Q: What does r2SCAN+rVV10 give for Cu₃Be₂B₃Te₈ (P222₁, #17)?
A: The volume is 22 Å³/atom.

Q: What does r2SCAN+rVV10 give for FeTa2O6 (P42/mnm)?
A: The volume is 11 Å³/atom.
When FeTa2O6 (P42/mnm) is measured, the volume is 11.58 Å³/atom (diffraction).